DFT results

1. rock salt PbTe(001) surface, film thickness 16.1 Å: WC valence band maximum below the vacuum level 4.54 eV [experiment: PbTe (Fm-3m): ionisation energy = 5 eV (photoemission threshold)]
2. Sr2HgBi2 (Ibam): PBE (remark: doubtful: it includes the strain energy of another functional's geometry) ΔHf -0.65 eV per atom
3. CoNiB (Fmmm), V_Ni[0], biaxially strained by -2.4% in the (100) plane (tetragonal {001}), cell of 24 atoms, relative to the elemental phases: MACE-MPA-0 (machine-learned potential) ΔEf 1.24 eV
4. SnGeSi2O8 (Pmmm): PBEsol ΔHf -2.15 eV per atom
5. NbGeSb (P4/nmm), Pb_Sb, site fraction 1/8: PBEsol substitution energy E_sub 0.85 eV
6. BiFe2AlO6 (R3): r²SCAN0 computed largest spacing between adjacent energy levels near the Fermi level 3.938 eV, computed gap between the highest occupied and lowest unoccupied levels 3.938 eV, maximum local spin moment 4.029 μ_B
7. alpha-NiS(10-10) surface, film thickness 14.9 Å: PBE DOS near EF (about ±0.2 eV) 0.732 states/eV per atom
8. HfSnPtSe6 (P3m1), neutral Hf vacancy, 36-atom cell: PBE (remark: doubtful) total spin moment per cell 0.222 μ_B, maximum local spin moment 0.079 μ_B
9. TaMoCo2(110) surface (Pmmm), film thickness 4.3 Å: PBEsol DOS near EF (about ±0.2 eV) 1.371 states/eV per atom
10. tolbachite (CuCl2), isolated sheet, 2-layer: PBE+D3(BJ) electron affinity χ 6.45 eV
11. Ga5P2N2As (Cm): PET-MAD-S 1.6 (machine-learned potential) bulk elastic modulus 103 GPa
12. wurtzite MgTe(11-20) surface (P6_3mc), film thickness 11.5 Å: PBE surface energy σ 0.29 J m⁻²
13. Pb2Bi2Te5(010) surface (Cm), film thickness 9.5 Å: PBEsol surface energy σ 0.26 J m⁻²
14. HfTiS2Se2, sheet: r²SCAN electron affinity χ 5.51 eV
15. Li2VCoP2 (P-4m2): SevenNet-l3i5 (machine-learned potential) volume 14.1 Å³ per atom
16. FeNiB2 (Pmn21), (010) surface, 5.1 Å film: PBEsol work function φ 4.59 eV
17. TiTaSi4 (Amm2), Ta_Ti[0], supercell size: 30 atoms: r²SCAN DOS near EF (about ±0.4 eV) 0.394 states/eV per atom
18. Sn2GeSiO8 (P-1): PBEsol average distance between Sn and its 6 nearest neighbours 2.050 Å
19. Na3As-type Na3P: MACE-MPA-0 (machine-learned potential) volume 23.5 Å³ per atom [experiment: volume = 23.32 Å³/atom (165 K, diffraction)]
20. MgCo6Si5Ge (P-6m2): PBEsol ΔHf -0.51 eV per atom
21. ZrWC2 (R-3m), vanadium on the Zr site, site fraction 1/7: PBEsol DOS near EF (about ±0.4 eV) 0.357 states/eV per atom
22. Cd4HgZnSe3Te3 (Cm): r²SCAN volume 31.0 Å³ per atom
23. In4Te2SeS (Cm): PET-MAD-S 1.6+D3(BJ) (machine-learned potential) volume 31.2 Å³ per atom
24. CuAu-type NaBi(110) surface, film thickness 19.2 Å: PBEsol (remark: doubtful) surface energy σ 0.36 J m⁻²